Calculated properties

Mg$_{5}$ZnO$_{6}$ (space group P-3m1, no. 164), under biaxial strain of +2.25% in the (0001) plane
functional: r²SCAN
a-axis length: 3.044 Å
unit cell dimension c: 14.44 Å
mass per unit volume: 4.055 g/cc
average nearest-neighbor distance: 2.125 Å
shortest Zn–neighbor distance in the first coordination shell: 2.154 Å
longest center-to-vertex distance in the Zn coordination polyhedron: 2.154 Å

ordered Si$_{0.5}$Sn$_{0.5}$ (space group R-3m, no. 166), -0.5% strain applied along the [0001] axis
functional: LAK
V/N: 28.2 A^3/atom

AlIn$_{3}$GeO$_{8}$ (space group Cm, no. 8)
functional: PBEsol
transverse wave speed c$_{T}$ in a polycrystalline solid: 2.878 km s⁻¹
θ$_{D}$^el: 415.9 K

AlGa$_{2}$N$_{3}$ (space group Imm2, no. 44)
functional: HSE06
calculated minimum direct band gap: 3.773 eV
measured: AlGa2N3 (alloy, P63mc): band gap = 4.09 eV (film, photoluminescence peak)

Sc2SnN3 (space group Immm)
functional: r²SCAN+SOC
ΔH$_{f}$: -1.17 eV atom⁻¹

In2Ga3P5 (space group I-4m2)
functional: HSE06
calculated minimum direct band gap: 1.938 eV
measured: Ga0.6In0.4P (alloy, F-43m): optical gap = 1.85 eV (approximate, 3.5-4 nm film made by ion implantation on GaP(111), optical absorption)

Ba$_{3}$Ti$_{2}$S$_{6}$ (space group I4/mmm, no. 139)
functional: optB88-vdW
electronic density of states near the Fermi level (within about 0.4 eV): 0.675 states/eV per atom
spin polarization around the Fermi energy: 26.27 %
maximum local spin moment: 0.330 μ_B

SrAg$_{5}$Zn (space group I-4m2, no. 119)
functional: AM05
electronic density of states near the Fermi level (within about 0.2 eV): 0.408 states/eV per atom

PbCdSnS$_{3}$ (space group P3m1, no. 156)
functional: MACE-MPA-0 (machine-learned potential)
ΔH$_{f}$: -0.48 eV atom⁻¹

Mg2Cd3S4Se (space group R3m), +0.75% biaxial strain in the (10-10) plane
functional: HSE06
calculated minimum direct band gap: 2.038 eV
strain-induced change in total energy: 0.730 meV atom⁻¹
mean in-plane normal stress in the tension-positive convention: 0.624 GPa

Mo$_{4}$AlGeC$_{2}$ (space group P-6m2, no. 187)
functional: PET-MAD-S 1.6 (machine-learned potential)
frequency of the lowest Γ-point optical mode (negative values denote imaginary frequencies): 75.30 1/cm

Gd3ScS (space group Pm-3m)
functional: sX-LDA
maximum local spin moment: 7.189 μ_B

InGaP2 (space group P3m1), -0.75% uniaxial strain along [1-100]
functional: r²SCAN
V/N: 22.8 A^3/atom

GaGeSb (space group P-3m1, no. 164)
functional: r²SCAN+SOC
ΔH$_{f}$: -0.07 eV atom⁻¹

Ga$_{4}$N$_{3}$P (space group Pm, no. 6)
functional: PET-MAD-S 1.6+D3(BJ) (machine-learned potential)
ΔH$_{f}$: -0.47 eV atom⁻¹

BaSeI (space group Immm), on the lattice of BaTeI
functional: r²SCAN
calculated minimum direct band gap: 2.400 eV

NbNO (space group I4$_{1}$md, no. 109)
functional: r²SCAN+rVV10
V/N: 13.1 A^3/atom
measured: NbNO (P21/c): volume = 10.65 Å³/atom (diffraction)

epsilon-Ag$_{3}$Sn, under biaxial strain of -2% in the (001) plane
functional: WC
electronic density of states near the Fermi level (within about 0.2 eV): 0.287 states/eV per atom

HfZrMoRh (space group F-43m, no. 216)
functional: PET-OMat-S (machine-learned potential)
Hill shear modulus: 65.85 GPa
Young's modulus E in the Hill approximation: 174.5 GPa
elastic constant C$_{11}$: 284.9 GPa
elastic constant C$_{12}$: 106.2 GPa
elastic constant C$_{44}$: 53.60 GPa
Poisson's ratio (Voigt–Reuss–Hill average): 0.325

InGa$_{2}$Al$_{2}$P$_{5}$ (space group Cm, no. 8)
functional: r²SCAN
calculated minimum direct band gap: 1.806 eV

TiNb2Si2 (space group P4/mbm)
functional: PBEsol
bulk modulus B: 193 GPa

Ti$_{4}$N$_{5}$ (space group I4/m, no. 87)
functional: PET-OMat-S (machine-learned potential)
remark: without LO-TO splitting
highest Γ-point phonon frequency: 620 1/cm

Zn$_{2}$AlBiO$_{6}$ (space group R3, no. 146)
functional: PBEsol
frequency of the lowest Γ-point optical mode (negative values denote imaginary frequencies): 118.5 1/cm

Ca$_{2}$PbTe$_{3}$ (space group Immm, no. 71)
functional: HSE06
V/N: 33.4 A^3/atom

ScPtGa (space group P-62m, no. 189)
functional: PET-MAD-S 1.6 (machine-learned potential)
Hill shear modulus: 41.93 GPa
Young's modulus E in the Hill approximation: 112.5 GPa
elastic constant C$_{11}$: 204.2 GPa
elastic constant C$_{12}$: 97.65 GPa
elastic constant C$_{13}$: 108.4 GPa
elastic constant C$_{33}$: 109.8 GPa

BeAg2TiS4 (space group I-42m)
functional: PBEsol
remark: doubtful
ε(0): 12.5

ordered Ta$_{0.75}$Nb$_{0.25}$N (space group P-6m2, no. 187)
functional: PBEsol
frequency of the lowest Γ-point optical mode (negative values denote imaginary frequencies): 107.6 1/cm

Pt$_{4}$BP (space group P4/mmm, no. 123)
functional: HSE06
remark: doubtful: it includes the strain energy of another functional's geometry
ΔH$_{f}$: -0.34 eV atom⁻¹

ordered CuGa$_{0.5}$In$_{1.5}$ (space group P-4m2, no. 115)
functional: r²SCAN
electronic density of states near the Fermi level (within about 0.2 eV): 0.320 states/eV per atom
ħω_p (directional average): 8.115 eV
Drude ħω_p (ab-plane component): 8.174 eV
intraband plasma frequency ω$_{p}$ (E ∥ c): 7.996 eV
mean ρ$_{0}$ × λ over crystal directions: 9.680 10⁻¹⁶ Ω m²
in-plane ρλ product: 9.565 10⁻¹⁶ Ω m²

Ga$_{2}$Al$_{2}$N$_{3}$Sb (space group Cmm2, no. 35)
functional: LDA
electronic density of states near the Fermi level (within about 0.2 eV): 0.327 states/eV per atom

NbW$_{3}$ (space group P4/mmm, no. 123)
functional: PET-MAD-S 1.6 (machine-learned potential)
Hill shear modulus: 102.8 GPa
Young's modulus E in the Hill approximation: 263.3 GPa
elastic constant C$_{11}$: 335.3 GPa
elastic constant C$_{12}$: 134.0 GPa
elastic constant C$_{13}$: 131.5 GPa
elastic constant C$_{33}$: 342.8 GPa

CsKRb$_{2}$Te$_{2}$ (space group P-3m1, no. 164)
functional: PBEsol+D3(BJ)
calculated minimum direct band gap: 1.759 eV